{"formula": "trigonal InBN₂", "sg": "P3m1", "xc": "DFT-PBEsol", "hole effective mass (harmonic mean over directions) [mₑ]": 0.377}
{"formula": "GaAs", "case": "-3% biaxial strain in the (001) plane", "xc": "DFT-PBEsol", "hole effective mass (harmonic mean over directions) [mₑ]": 0.075, "elastic strain energy [meV/atom]": 15.62, "average in-plane stress (tensile positive) [GPa]": -3.739, "lab value": "unstrained GaAs (zincblende, F-43m): hole mass 0.45 m_e"}
{"formula": "PbTiO2Te", "sg": "P4mm", "xc": "DFT-PBEsol", "hole effective mass (harmonic mean over directions) [mₑ]": 0.485}
{"formula": "monoclinic PbSi₂N₄", "sg": "Cc", "xc": "DFT (r2SCAN)", "hole effective mass (harmonic mean over directions) [mₑ]": 1.227}
{"formula": "chalcopyrite ZnSiAs₂", "case": "-3% biaxial strain in the (100) plane, other dimensions held", "xc": "DFT-PBEsol", "hole effective mass (harmonic mean over directions) [mₑ]": 0.167, "elastic strain energy [meV/atom]": 24.52}
{"formula": "tetragonal BaPbHf₂O₆", "sg": "P4/mmm", "xc": "DFT-PBEsol", "remark": "doubtful", "hole effective mass (harmonic mean over directions) [mₑ]": 0.558}
{"formula": "monoclinic ordered Mg₀.₂₅Cd₀.₅Zn₀.₂₅Te", "sg": "Cm", "xc": "optB88-vdW", "hole effective mass (harmonic mean over directions) [mₑ]": 0.212}
{"formula": "hexagonal InGaO₃", "sg": "P6₃/mmc", "case": "+0.8% biaxial strain in the (0001) plane", "xc": "DFT (r2SCAN)", "hole effective mass (harmonic mean over directions) [mₑ]": 1.571, "elastic strain energy [meV/atom]": 1.459, "average in-plane stress (tensile positive) [GPa]": 2.491}
{"formula": "trigonal CaMg₂Bi₂", "sg": "P3̄m1", "case": "+1% biaxial strain in the (0001) plane", "xc": "PBE+D3(BJ)", "hole effective mass (harmonic mean over directions) [mₑ]": 0.096, "elastic strain energy [meV/atom]": 1.591, "average in-plane stress (tensile positive) [GPa]": 0.847, "lab value": "unstrained CaMg2Bi2 (P-3m1): hole mass 0.46 m_e (single crystal, density-of-states mass from room-temperature Seebeck and Hall data)"}
{"formula": "monoclinic SiGeP₂O", "sg": "P2₁", "xc": "DFT (r2SCAN)", "hole effective mass (harmonic mean over directions) [mₑ]": 0.764}
{"formula": "tetragonal CdBe₄Se₅", "sg": "I4̄m2", "xc": "DFT-PBE", "hole effective mass (harmonic mean over directions) [mₑ]": 0.445, "Hill shear modulus [GPa]": 39.01, "polycrystalline Young's modulus (Hill) [GPa]": 98.19, "elastic constant C11 [GPa]": 126.4, "elastic constant C12 [GPa]": 24.02}
{"formula": "CsAu3SbCl", "sg": "P3m1", "xc": "r²SCAN+D3(BJ)", "remark": "doubtful: it relaxed to a cell whose proportions differ from the given one's by over 8%", "hole effective mass (harmonic mean over directions) [mₑ]": 0.319}
{"formula": "tetragonal NaMnBi", "sg": "P4/nmm", "case": "+0.75% biaxial strain in the (110) plane", "xc": "DFT-PBE", "hole effective mass (harmonic mean over directions) [mₑ]": 0.252, "largest on-site spin moment [μB]": 3.723, "elastic strain energy [meV/atom]": 0.366, "average in-plane stress (tensile positive) [GPa]": 0.371, "lab value": "unstrained NaMnBi (P4/nmm): ordered moment 4.5 μB (powder, for Mn, 16 K, neutron diffraction)"}
{"formula": "orthorhombic Ge₂NCl", "sg": "Pmn2₁", "xc": "rev-vdW-DF2", "hole effective mass (harmonic mean over directions) [mₑ]": 0.773}
{"formula": "tetragonal ZrO₂", "sg": "P4₂/nmc", "xc": "optB88-vdW", "remark": "doubtful", "hole effective mass (harmonic mean over directions) [mₑ]": 1.555}
{"formula": "trigonal CaH₁₂O₆Br₂", "sg": "P321", "case": "+0.5% uniaxial strain along [0001]", "xc": "LAK", "remark": "doubtful", "hole effective mass (harmonic mean over directions) [mₑ]": 1.356}
{"formula": "InS", "case": "two-dimensional (2D) nanosheet, -1.6% uniaxial strain in its plane, at right angles to a shortest lattice vector", "xc": "PBEsol+D3(BJ)", "remark": "doubtful", "hole effective mass (harmonic mean over directions) [mₑ]": 3.487}
{"formula": "cubic Ba₂ZnTeO₆", "sg": "Fm3̄m", "case": "+1% biaxial strain in the (001) plane", "xc": "BLYP", "remark": "doubtful", "hole effective mass (harmonic mean over directions) [mₑ]": 1.258}
{"formula": "rhombohedral YbZnS₂", "sg": "R3̄m", "case": "at 8 GPa", "xc": "LAK", "remark": "4f levels left out", "hole effective mass (harmonic mean over directions) [mₑ]": 0.704}
{"formula": "orthorhombic MgZn₂O₃", "sg": "Cmc2₁", "case": "+3% shear strain between [010] and [100]", "xc": "DFT (LDA)", "hole effective mass (harmonic mean over directions) [mₑ]": 0.858, "elastic strain energy [meV/atom]": 1.327, "shear component of the stress tensor [GPa]": 1.237}
{"formula": "monoclinic ordered GeS₀.₂₅Se₀.₇₅", "sg": "Cm", "xc": "DFT-PBE", "remark": "doubtful: the k-points may have missed a band edge, or a crossing of bands", "hole effective mass (harmonic mean over directions) [mₑ]": 2.583}
{"formula": "rhombohedral ordered AlP₀.₂₅As₀.₇₅", "sg": "R3m", "xc": "DFT-PBEsol", "hole effective mass (harmonic mean over directions) [mₑ]": 0.272, "Hill shear modulus [GPa]": 40.90, "polycrystalline Young's modulus (Hill) [GPa]": 104.0, "elastic constant C11 [GPa]": 138.2, "elastic constant C12 [GPa]": 48.67}
{"formula": "tetragonal ordered Ba₀.₅Ca₀.₅TiO₃", "sg": "P4/mmm", "xc": "DFT (r2SCAN)", "remark": "doubtful", "hole effective mass (harmonic mean over directions) [mₑ]": 1.216}
{"formula": "triclinic Ge₂HfSiN₄O₂", "sg": "P1", "xc": "DFT-PBEsol", "hole effective mass (harmonic mean over directions) [mₑ]": 3.565}